DFT results

rVV10 run on MgGeSe2 (P63mc, #186) finished: calculated band gap E_g = 1.24 eV
HSEsol run on Ti4Ni4In2BiSb (I-4, #82), under biaxial strain of -1% in the (001) plane finished: calculated band gap E_g = 0.57 eV
DFT-PBEsol run on zinc-blende gallium(III) antimonide, under biaxial strain of +1% in the (001) plane finished: calculated band gap E_g = 0.00 eV; vs observed: unstrained GaSb (zincblende, F-43m): band gap 0.75 eV (300 K)
DFT-HSE06 run on L10 MnPd, uniaxial strain ∥ [001]: +3%, transverse dimensions constant finished: calculated band gap E_g = 0.00 eV
DFT-HSE06 run on ordered Ba0.5Sr2.5MgAg2 (I4/mmm, #139) finished: calculated band gap E_g = 0.00 eV
HISS run on Ir5Ni (P4/mmm, #123) finished: calculated band gap E_g = 0.00 eV
DFT-HSE06 run on ordered Ba1.5Sr0.5SnS4 (C2, #5) finished: calculated band gap E_g = 3.60 eV
DFT-HSE06 run on Ga3AlNSb3 (Cm, #8) finished: calculated band gap E_g = 0.00 eV
DFT-HSE06 run on ZnPt2In (Pmm2) finished: calculated band gap E_g = 0.00 eV
BEEF-vdW run on ordered Cd0.25Hg0.75Te (I-42m, #121), 3 GPa finished: calculated band gap E_g = 0.00 eV
HSE12s run on AuZn3 (P63/mmc, #194) finished: calculated band gap E_g = 0.00 eV; vs observed: AuZn3 (primitive cubic, Pm-3n): band gap 0 eV (a metal, no gap)
HLE17 run on SrMgSi (P42/mmc) finished: calculated band gap E_g = 0.00 eV
vdW-DF3-opt1 run on BeZn4Se2Te3 (Cm, #8) finished: calculated band gap E_g = 1.08 eV
DFT (LDA) run on Y3Ru2Cd (P4/mmm, #123) finished: calculated band gap E_g = 0.00 eV
SG4 run on chalcopyrite magnesium germanium diphosphide finished: calculated band gap E_g = 1.19 eV; vs observed: MgGeP2 (sphalerite, F-43m): band gap 2.0 eV
HISS run on TiMoSi (P4/nmm, #129) finished: calculated band gap E_g = 0.00 eV
HISS run on Sc4Ir2Au (R-3m, #166) finished: calculated band gap E_g = 0.00 eV
DD-RSH-CAM run on RbY2InS4 (P-6m2, #187) finished: calculated band gap E_g = 2.72 eV
DFT-HSE06 run on TiCuAl2 (Imm2), on the lattice of CoCuAl2 finished: calculated band gap E_g = 0.00 eV
SCAN run on ScInGaN3 (P3m1, #156), 6 GPa finished: calculated band gap E_g = 2.10 eV
DFT-PBEsol run on Li2SbTe (Amm2) finished: calculated band gap E_g = 0.00 eV
DFT-PBEsol run on roquesite (copper indium disulfide), under biaxial strain of +3% in the (001) plane finished: calculated band gap E_g = 0.00 eV; vs observed: unstrained CuInS2 (chalcopyrite, I-42d): band gap 1.55 eV (direct)
rVV10 run on Sc2O2Se (P-3m1, #164), -3% uniaxial strain parallel to [0001] finished: calculated band gap E_g = 1.23 eV
DFT-PBEsol run on Ba3GeO (Pm-3m, #221) finished: calculated band gap E_g = 0.00 eV; vs observed: Ba3GeO (orthorhombic inverse perovskite, Pnma): band gap 0.58 eV (ceramic, 300 K, diffuse reflectance)
HISS run on ordered Cd0.75Zn0.25Se (P3m1, #156), fixed Cd3ZnS4 cell finished: calculated band gap E_g = 2.39 eV
DFT-HSE06 run on MgHf2In3 (P4/mmm) finished: calculated band gap E_g = 0.00 eV
DFT-HSE06 run on AgCuGa2Se4 (I-4), at 4 GPa finished: calculated band gap E_g = 1.52 eV
DFT-HSE06 run on TaRu3 (P63/mmc) finished: calculated band gap E_g = 0.00 eV
GLLB-SC run on zinc titanium nitride (ZnTiN2) (I-42d, #122) finished: calculated band gap E_g = 3.20 eV
TASK run on tin monocarbide (SnC) (P3m1, #156), under biaxial strain of +1.6% in the (0001) plane finished: calculated band gap E_g = 1.12 eV
DFT-HSE06 run on Hf6NiGe2 (P-62m, #189), uniaxial strain ∥ [0001]: +1%, transverse dimensions constant finished: calculated band gap E_g = 0.00 eV
DD-r2SCANH run on SnBiO2Br (I4mm, #107) finished: calculated band gap E_g = 2.57 eV